Crystal  Symmetry  Case  experimental value  Functional  Remark  Result
sodium lithium chromium oxide NaLiCr3O7  Pm  -  -  DFT (r2SCAN)  -  largest local magnetic moment (spin contribution) 2.690 μ_B
CoNiGeSi  Pmn2_1  +2.4% uniaxial strain parallel to [010]  -  DFT (LDA)  -  longest Ge bond length in the first coordination shell 2.694 Å; average strain perpendicular to the loading direction -1.098 %
Al2PSb  R3m  -  -  HSE06@PBE  -  calculated band gap 1.04 eV
MgCu2-type ScAl2  -  2.5 GPa  -  DFT-PBEsol  -  average volume per atom 17.3 Å³ per atom
antifluorite Li2O  -  -  -  DFT-PBE  -  calculated smallest direct gap 5.427 eV
copper zinc tin sulfide Cu2ZnSnS4  I-4  -0.75% uniaxial strain parallel to [001]  unstrained Cu2ZnSnS4 (I-4): volume = 20.02 Å³/atom (293 K, diffraction)  SevenNet-0 (machine-learned potential)  -  average volume per atom 20.3 Å³ per atom
lanthanum yttrium aluminum oxide La2YAl3O9  Cmmm  +1.6% biaxial strain parallel to (001)  -  HSE06@PBE  -  calculated smallest direct gap 5.042 eV
Co3O4  Fd-3m  -2.25% biaxial strain in the (111) plane  Co3O4 (Fd-3m): ordered moment = 3.26 μB (for Co²⁺ on the tetrahedral site, at 4.2 K, by neutron diffraction)  DFT-PBEsol  not the ground state  largest local magnetic moment (spin contribution) 2.253 μ_B; average in-plane stress (σ_xx + σ_yy)/2 (tensile > 0) -8.149 GPa
intermetallic TiRh  Pm-3m  at the lattice parameters of TiCo  -  DFT-PBE  -  N(E) within ~0.2 eV of E_F 1.270 states/eV per atom; average band velocity magnitude at E_F 3.711 10⁵ m/s; C11 262.7 GPa; C12 361.6 GPa; C44 99.70 GPa
InScNP  P3m1  -  -  DFT (LDA)  -  calculated smallest direct gap 0.980 eV
lithium hafnium oxide Li6Hf2O7  C2/c  -2.4% uniaxial strain parallel to [100]  -  DFT-PBE  -  conduction-band effective mass 0.76 m₀
indium gallium nitride InGaN2  P3m1  -  -  DFT-PBEsol  -  theoretical density 6.586 g/cc; mean nearest-neighbour (NN) spacing 1.993 Å; cell length a 3.354 Å; c 5.501 Å; avg. NN distance at the Ga site (4 neighbors) 1.998 Å
cubic Laves phase YAl2  -  -  -  PET-OMAD-S (machine-learned potential)  -  softest optical mode frequency at q = 0 (negative if unstable) 146.7 cm^-1
tetragonal BaTiO3  P4mm  +1% uniaxial strain parallel to [001]  unstrained BaTiO3 (P4mm): volume = 12.81 Å³/atom (298 K, diffraction)  MACE-MPA-0 (machine-learned potential)  -  average volume per atom 13.5 Å³ per atom
Cs2SrSnCl6  P4/mmm  -  -  DFT-PBEsol  without LO-TO splitting  highest optical phonon frequency at Γ 254 cm^-1
magnesium zinc oxide Mg2Zn3O5  Cm  +3% shear deformation between [010] and [001]  -  rigid-ion Morse (force field)  -  energy difference ΔE with respect to the unstrained lattice 0.992 meV/atom; shear component of the stress tensor 0.896 GPa
vanadium tungsten carbide VWC2  Pmm2  -  -  DFT-PBE  -  E_form -0.14 eV/atom
Pb2SSe  C2/m  -  -  DFT (LDA)  doubtful: the gap is so narrow that the bands may be inverted  conduction-band effective mass 0.11 m₀
tantalum tin carbide TaSnC2  P6_3mc  5 GPa  -  DFT-PBEsol  -  cell length a 3.413 Å; c 11.61 Å; theoretical density 9.182 g/cc; mean nearest-neighbour (NN) spacing 2.084 Å; avg. NN distance at the Sn site (4 neighbors) 2.161 Å
α-BiI  -  +2.4% shear deformation between [010] and [100]  -  r2SCAN+D3(BJ)  -  mean nearest-neighbour (NN) spacing 3.076 Å; min. Bi–1NN distance 3.023 Å; longest Bi bond length in the first coordination shell 3.131 Å
GaN  P63/mmc  -  GaN (phase not stated): hole mass = 0.6 m_e (4 K)  DFT (LDA)  -  orientationally averaged effective hole mass (harmonic average) 1.623 m₀
Pb3NSb  Pm-3m  -  -  DFT (LDA)  -  softest optical mode frequency at q = 0 (negative if unstable) -149.3 cm^-1
vanadium tungsten silicide VWSi4  Cmmm  -0.5% uniaxial strain parallel to [100]  -  DFT-PBEsol  -  average volume per atom 12.9 Å³ per atom
HfIr3  Pm-3m  -  -  DFT-PBE  -  N(E) within ~0.2 eV of E_F 0.714 states/eV per atom; average band velocity magnitude at E_F 4.828 10⁵ m/s; arithmetic mean of the Voigt and Reuss shear moduli 155.8 GPa; VRH Young's modulus 394.5 GPa; C11 416.6 GPa; C12 214.0 GPa
tantalum tungsten niobium phosphide TaWNbP3  P3m1  -  -  DFT (LDA)  -  N(E) within ~0.2 eV of E_F 0.352 states/eV per atom
indium aluminum nitride In7AlN8  Pm  -  -  DFT (LDA)  doubtful: the gap is so narrow that the bands may be crossed or inverted  calculated smallest direct gap 0.037 eV
intermetallic MoRu  P4/mmm  -  -  DFT-PBEsol  -  N(E) within ~0.2 eV of E_F 1.056 states/eV per atom; average band velocity magnitude at E_F 6.045 10⁵ m/s
LiV4Cr3O12  P1  -  -  DFT (r2SCAN)  -  largest local magnetic moment (spin contribution) 3.040 μ_B
KAg2PS4  I-42m  +1% biaxial strain parallel to (100)  unstrained KAg2PS4 (I-42m): band gap = 2.92 eV (powder, optical absorption edge)  B3LYP  -  calculated band gap 2.64 eV
intermetallic Mn3Al  Fm-3m  -  -  PET-OMat-S (machine-learned potential)  not the ground state  polycrystalline longitudinal sound velocity 5.997 km/s; transverse acoustic velocity v_T in polycrystalline form 3.535 km/s; Debye temperature from elastic constants 510.3 K
cesium rubidium tin bromide CsRbSn2Br6  P4/mmm  -  -  PET-OMat-S (machine-learned potential)  -  E_form -1.34 eV/atom
body-centered cubic Ni  -  -  -  DFT (r2SCAN)  doubtful: it includes the strain energy of another functional's geometry  ΔE vs. FCC 110.4 meV/atom